DFT results

crystal, space group, system, measured, functional, remark, result
Sc3ZnAl2, P4/mmm, "+3% biaxial strain in the (110) plane, other dimensions held", -, r²SCAN, -, mean nearest-neighbour (NN) spacing 2.928 Å; shortest Zn–neighbor distance in the first coordination shell 2.890 Å; distance from Zn to its farthest first-shell neighbor 2.947 Å
TaWMoRh, "P4mm, no. 99", -, -, GGA-PBEsol, -, lowest ω_opt(Γ) (< 0 if imaginary) 106.7 cm-1
Lu2Ni2GeSi, "P-6m2, no. 187", -, -, PET-OMat-S (machine-learned potential), without LO-TO splitting, ω_max(Γ) 320 cm-1
La2C2N4IBr, Pm, -, -, AM05, doubtful, mh* (harmonic average over directions) 0.736 m0
ScGa2AlN4, "Cmmm, no. 65", biaxially strained by +2% in the (010) plane, -, r²SCAN, -, cell length a 6.149 Å; b-axis length 8.334 Å; length of lattice vector c 3.082 Å; theoretical density 5.623 g cm⁻³; mean nearest-neighbour (NN) spacing 2.059 Å; shortest Ga–neighbor distance in the first coordination shell 2.085 Å
Mn2Ge, "P63/mmc, no. 194", biaxially strained by -0.5% in the (0001) plane, -, OFR2, -, average DOS within approximately ±0.2 eV of the Fermi level 0.733 states/eV per atom; spin polarization around the Fermi energy -14.23 %; maximum local spin moment 2.628 μ_B; E(ε) − E(0) 1.074 meV per atom; mean biaxial stress (tension positive) -2.292 GPa
HfRuRhGa, "F-43m, no. 216", biaxially strained by +1.5% in the (001) plane, -, LDA (VWN), -, average DOS within approximately ±0.2 eV of the Fermi level 0.111 states/eV per atom
NbV3Fe4Sb4, P-43m, -, -, r²SCAN, -, mh* (harmonic average over directions) 0.955 m0; largest normal-mode wavenumber at the simulation cell's Brillouin-zone center 347.3 cm-1; excess enthalpy over a mechanical mixture of F-43m NbFeSb and F-43m VFeSb 11.47 meV per atom
K3La3S3Te2Se, "Cm, no. 8", -, -, r²SCAN, -, E_form -2.03 eV per atom
cassiterite (SnO2), -, external pressure of 4.5 GPa, SnO2 (P42/mnm) at ambient pressure: volume 11.92 Å³/atom (diffraction), MACE-MPA-0 (machine-learned potential), -, cell volume per atom 12.2 Å³/atom
MgSc3O, "Pm-3m, no. 221", "[110], [001] shear strain component = +1.5%", -, SevenNet-l3i5 (machine-learned potential), -, lowest ω_opt(Γ) (< 0 if imaginary) 71.38 cm-1
Cd4ZnS2Te3, "R3m, no. 160", -, -, Stillinger-Weber (force field), without LO-TO splitting, ω_max(Γ) 353 cm-1
LaH2I, "P-3m1, no. 164", -, -, PET-MAD-S 1.6+D3(BJ) (machine-learned potential), without LO-TO splitting, ω_max(Γ) 1025 cm-1
PtPdS4, "P21/c, no. 14", -, -, HSE, -, calculated min. direct gap 1.988 eV
CoV, "Pm-3m, no. 221", -, -, GGA-PBEsol, -, average DOS within approximately ±0.2 eV of the Fermi level 1.083 states/eV per atom; ⟨vF⟩ 2.576 10⁵ m/s; spin polarization around the Fermi energy 67.52 %; maximum local spin moment 1.177 μ_B
AlAsO4, "Cmcm, no. 63", -, AlAsO4 (P3121): volume 13.66 Å³/atom (diffraction), GGA-PBEsol, -, cell volume per atom 10.6 Å³/atom
TaNi5, "F-43m, no. 216", uniaxial strain ∥ [111]: -2.4%, -, PET-MAD-S 1.6 (machine-learned potential), -, lowest ω_opt(Γ) (< 0 if imaginary) 97.28 cm-1
Mg2Hf2Pd, "I4/mmm, no. 139", -, -, HSE, -, lowest ω_opt(Γ) (< 0 if imaginary) 64.51 cm-1
NaLi2V3O6, "Cm, no. 8", -, -, GGA-PBEsol, -, bulk modulus B0 173 GPa
L12 FePd3, -, -, -, GGA-PBEsol, -, cell volume per atom 14.0 Å³/atom
Ga2AlP3, "C222, no. 21", -, -, GGA-PBEsol, -, cell volume per atom 20.2 Å³/atom
Cd6ZnSe7, "R3m, no. 160", -, -, PET-OMat-S (machine-learned potential), -, lowest ω_opt(Γ) (< 0 if imaginary) 19.55 cm-1
La2Ge2S, "R-3m, no. 166", -, -, PET-OMAD-S (machine-learned potential), without LO-TO splitting, ω_max(Γ) 213 cm-1
PdAl3, "P21/m, no. 11", -, -, LDA, -, calculated E_gap 0.00 eV